Computed values

Formula & Space group & System & Method & Remark & Mean atomic volume [A^3/atom] & experiment \\
\hline
La4NiAg2Ga & R-3m & - & GGA-PBEsol & - & 24.8 & - \\
PdPt₂NiSi₄ & Pm, No. 6 & - & DFT-LDA & - & 13.9 & - \\
AlLu₂Si₂ & Immm, No. 71 & - & PET-OMat-S (machine-learned potential) & - & 19.3 & volume 19.07 Å³/atom (diffraction) \\
MgLaScO4 & Aem2 & - & MACE-MPA-0 (machine-learned potential) & - & 13.1 & - \\
CaZn & Pm-3m & - & DFT-LDA & - & 22.1 & - \\
HfPtS3Te & P3m1 & - & DFT-LDA & - & 21.1 & - \\
ordered CaS₀.₂₅Se₀.₇₅ & Cmmm, No. 65 & - & GGA-PBEsol & - & 24.6 & - \\
Mn2GeBr6 & P-31m & P-31m order with 67% unlike pairs & r²SCAN+rVV10 & - & 27.5 & - \\
NiCoW₂Nb₄ & R-3m, No. 166 & +2% biaxial strain in the (0001) plane & DFT-LDA & - & 15.4 & - \\
GaAl4P5 & I-4m2 & - & MACE-MPA-0 (machine-learned potential) & - & 20.7 & - \\
TiSTe & P3m1 & - & r²SCAN+D3(BJ) & - & 23.4 & - \\
CIF₃ & Cmc2₁, No. 36 & +1.5% biaxial strain in the (010) plane & PBEsol+D3 & - & 19.1 & - \\
PtRhFeV & Pmmm, No. 47 & at 6 GPa & MACE-MPA-0 (machine-learned potential) & - & 13.3 & - \\
MoHf₅C₄N₂ & C2/m, No. 12 & - & BEEF-vdW & - & 11.9 & - \\
Cu₂Nb & Immm, No. 71 & - & r2SCAN meta-GGA & - & 13.7 & - \\
ZnSnPb₅Se₇ & R3m, No. 160 & at 3 GPa & SOGGA11 & - & 25.3 & - \\
NiAl₂ & I4/mcm, No. 140 & - & GGA-PBEsol & - & 13.6 & - \\
ordered Ag₂In₀.₅Ga₀.₅ & Cmcm, No. 63 & -0.5% biaxial strain in the (100) plane & HSE06 hybrid DFT & - & 18.3 & - \\
Ti2Cu3Ga & Cmmm & - & r2SCAN meta-GGA & doubtful & 13.9 & - \\
Zn₂Ni₄Y₂La & C2/m, No. 12 & - & GGA-PBEsol & - & 17.6 & - \\
Sn5S6 & R-3m & - & r²SCAN+rVV10 & - & 23.8 & - \\
Hf8Ir4As3P & Cm & - & GGA-PBEsol & - & 18.1 & - \\
BaY2O2 & I4/mmm & - & SevenNet-l3i5 (machine-learned potential) & doubtful: it relaxed to a cell whose proportions differ from the given one's by over 8% & 28.0 & - \\
GaB₃N₄ & Imm2, No. 44 & - & r²SCAN+D3(BJ) & - & 10.4 & - \\
Ti₂ZrSi₂ & P4/mbm, No. 127 & -2% uniaxial strain along [001] & PET-OMat-S (machine-learned potential) & - & 16.2 & - \\
Pd₉Mn₇ & I4/mmm, No. 139 & at 3 GPa & GGA-PBEsol & not the ground state & 14.1 & - \\
CoCuCl₃Br & P1, No. 1 & - & PET-OMat-S (machine-learned potential) & - & 28.1 & - \\
CaSbTe₂F & P4/nmm, No. 129 & - & rev-vdW-DF2 & - & 27.0 & - \\
MoCsTeO₆ & P312, No. 149 & - & SOGGA & - & 17.9 & - \\
Pt₂NbLi & P4/mmm, No. 123 & +2% biaxial strain in the (001) plane & BEEF-vdW & - & 15.1 & - \\
HgZnSSe & P3m1, No. 156 & -1.5% biaxial strain in the (10-10) plane & r2SCAN meta-GGA & - & 24.0 & - \\
Pt₃OsY₂Si₄ & P-4m2, No. 115 & +1.2% biaxial strain in the (001) plane & GGA-PBEsol & - & 16.9 & - \\